MACE-MPA-0 (machine-learned potential) gives CoNiGeSi3 (space group R3m) a G_VRH of 54.17 GPa, a Hill-averaged Young's modulus of 145.9 GPa, a single-crystal elastic constant C11 of 245.8 GPa, a single-crystal elastic constant C12 of 122.1 GPa, a single-crystal elastic constant C13 of 113.4 GPa and a single-crystal elastic constant C33 of 235.3 GPa. r²SCAN0 gives LiRuO3 (space group P21/c) (remark: doubtful: the k-points may have missed a band edge, or a crossing of bands) a calculated bandgap energy of 3.32 eV. r²SCAN gives Hg2SnSiAs4 (space group Ama2) (remark: doubtful: it includes the strain energy of another functional's geometry) a relative energy vs. I-4 ordering of 95.88 meV/atom. LDA gives hexagonal HfS (space group P6_3/mmc, No. 194) an E_f of -1.71 eV per atom. rMS-RPBEl gives rhombohedral SrMg2Au2Al2 (space group R-3m, No. 166) a cell volume per atom of 23.0 A^3/atom. r²SCAN gives TiRuRhTl (space group F-43m) (on the lattice of TiRuRhAl) a DOS within ~0.2 eV of EF of 0.142 states/eV per atom, a G_VRH of 119.1 GPa, a Hill-averaged Young's modulus of 322.7 GPa, a single-crystal elastic constant C11 of 480.6 GPa, a single-crystal elastic constant C12 of 313.3 GPa and a single-crystal elastic constant C44 of 151.0 GPa. HSE06 gives RbIrS2 (space group P63/mmc) a bulk modulus B of 77 GPa. GGA-PBEsol gives monoclinic BaZrS4 (space group C2/c, No. 15) (remark: doubtful) a mh* (harmonic average over directions) of 1.144 m_0. SevenNet-0 (machine-learned potential) gives tetragonal RuCo6Ni (space group P4/mmm, No. 123) a G_VRH of 51.89 GPa, a Hill-averaged Young's modulus of 142.9 GPa, a single-crystal elastic constant C11 of 237.7 GPa, a single-crystal elastic constant C12 of 167.5 GPa, a single-crystal elastic constant C13 of 173.6 GPa and a single-crystal elastic constant C33 of 231.0 GPa. HSE06+D3(BJ) gives trigonal Sn2Ta2S5Se3 (space group P3m1, No. 156) (at 3 GPa) a calculated bandgap energy of 0.00 eV. EAM (force field) predicts that orthorhombic Ag2Al (space group Cmmm, No. 65) ([010] axis strained by +1%, remaining dimensions unchanged) (remark: doubtful: it relaxed to a cell whose proportions differ from the given one's by over 8%) has an energy relative to the unstrained structure of 0.631 meV/atom and a uniaxial stress (tension positive) of 1.163 GPa. SevenNet-l3i5+D3(BJ) (machine-learned potential) predicts that orthorhombic GaAlPAs (space group Pmm2, No. 25) (+1.5% (100) biaxial strain) has a cell volume per atom of 21.8 A^3/atom. r²SCAN+D3(BJ) predicts that rhombohedral Bi2Se3 (+0.5% [11-20] uniaxial strain) has a cell volume per atom of 29.1 A^3/atom. In experiments on unstrained Bi2Se3 (R-3m), the volume is 28.38 Å³/atom (diffraction). PBEsol+D3(BJ) gives trigonal P2Se3 (space group P-3m1, No. 164) (remark: without LO-TO splitting) a highest phonon wavenumber at q = 0 (without LO–TO splitting) of 388 cm⁻¹. LDA gives CeCu2Pb2 (space group I4/mmm) a net spin moment of 0.17 μB/atom. GGA-PBEsol predicts that CaCoNiSiGe (space group P4mm) has a cell volume per atom of 15.3 A^3/atom. WC predicts that trigonal Hf3NbC2Si2 (space group P-3m1, No. 164) (17% unlike-species pairs, P-3m1 ordering) (remark: doubtful: it includes the strain energy of another functional's geometry) has an E_f of -0.80 eV per atom. GGA-PBEsol gives orthorhombic TiAl3Cu12 (space group Fmm2, No. 42) (-1% [100] uniaxial strain) a cell volume per atom of 12.0 A^3/atom. HSE06 predicts that monoclinic SrTa2O6 (space group C2/m, No. 12) (+1% (100) biaxial strain) has an electron band mass of 1.10 m_0. rVV10 predicts that C7H8N4S (space group P21) has a cell volume per atom of 10.0 A^3/atom. Experimentally, it has a volume of 10.49 Å³/atom (296 K, diffraction). r²SCAN gives Mg2GaN (space group R-3m) a ρ of 3.544 g/cm³, a mean nearest-neighbor separation of 2.357 Å, a unit-cell edge length a of 3.149 Å, a unit cell dimension c of 21.66 Å and a mean bond length between the Ga site and its 12 nearest neighbours of 3.150 Å. GGA-PBEsol gives a sheet of Ge2S3Se (on the lattice of Sn2S3Se) an ionization potential (IP) of 6.48 eV. N12 predicts that hexagonal Lu3CuSiSe7 (space group P6_3, No. 173) (lattice fixed to that of La3CuSiSe7) has an electron band mass of 0.43 m_0. HSE06 gives orthorhombic PbSn2HgTe4 (space group Imma, No. 74) (62% unlike-species pairs, Imma ordering) a calculated bandgap energy of 0.00 eV.